DFT results

Formula, Symmetry, Case, Theory, Remark, Volume per atom [Å³/atom], experiment
hexagonal LaCl3, -, -, CHGNet 0.3.0 (machine-learned potential), -, 27.5, -
PtCdGa4Bi4, #21, P = 4.5 GPa, SevenNet-0 (machine-learned potential), doubtful: it relaxed to a cell whose proportions differ from the given one's by over 8%, 24.0, -
MgSb2O6, #136, biaxially strained by -1.5% in the (001) plane, PET-OMat-S+D3(BJ) (machine-learned potential), -, 11.2, unstrained MgSb2O6 (P42/mnm): volume = 10.97 Å³/atom (diffraction)
hexagonal WSi2, -, -, r²SCAN, -, 13.3, WSi2 (I4/mmm): volume = 13.48 Å³/atom (diffraction)
WP, #216, P = 10 GPa, PBE, -, 18.7, WP (Pnma) at ambient pressure: volume = 14.39 Å³/atom (diffraction)
InGaSbBi, #160, biaxially strained by +1.5% in the (10-10) plane, PET-MAD-S 1.6 (machine-learned potential), -, 34.3, -
SrLaGaO4, I4mm, -1% uniaxial strain along [110], PBEsol, -, 13.1, -
NiAu, P4/mmm, spins alternating (100) planes, PBE, -, 14.3, -
MgZn2O3, P3m1, +0.75% biaxial strain in the (0001) plane, vdW-DF-cx, -, 12.2, -
YAlSe3, R32, -2% biaxial strain in the (0001) plane, PBEsol, -, 23.7, -
Li3Ge2, #127, -, PET-OMat-S (machine-learned potential), -, 17.0, -
AlB6N7, #42, P = 2 GPa, r²SCAN+D3(BJ), -, 9.0, -
Zn2SSe, #31, -, PBEsol, -, 20.7, -
RuCoSi2, #4, biaxially strained by -1% in the (001) plane, PBEsol, -, 11.8, -
AlB2N3, P63mc, +0.5% biaxial strain in the (0001) plane, PBEsol, -, 7.5, -
Ba3Ti2O7, #42, biaxially strained by +2% in the (001) plane, PBEsol, -, 14.4, -
Co3Cu2, P-3m1, -, PBEsol, -, 10.7, -
InGaAsSb, #160, -, PBE+D3(BJ), -, 28.9, -
SiSn, #225, -, MACE-MPA-0 (machine-learned potential), -, 22.2, -
SnSi7C8, #8, -, PBE, -, 11.2, -
Ag3In3SnSb, #6, -, r²SCAN, -, 23.9, -
CdTe, #181, -, PET-MAD-S 1.6 (machine-learned potential), -, 31.4, CdTe (F-43m): volume = 34.01 Å³/atom (diffraction)
SnSiS4, #82, -, LDA, -, 22.9, -
GeCSi6, R3, -2% biaxial strain in the (0001) plane, PBE, -, 15.8, -
TiMo3N2, #44, biaxially strained by +1% in the (001) plane, PBE, -, 12.2, -
RuCoNiSi6, P3m1, -, SevenNet-0 (machine-learned potential), -, 13.8, -
Pb2HfO4, #139, P = 4 GPa, LDA, -, 14.6, -
MnCoNiSi, #216, -, PBE, -, 11.4, -
ScFe5, #191, P = 6 GPa, SevenNet-l3i5 (machine-learned potential), -, 12.8, -
In2AlN3, #36, under uniaxial strain of -1% in the [010] direction, PBEsol, -, 13.5, -
NiAl, #12, -, EAM (force field), -, 12.3, NiAl (Pm-3m): volume = 11.96 Å³/atom (diffraction)
WMoSi4, #67, biaxially strained by +2% in the (010) plane, PBEsol, -, 13.8, -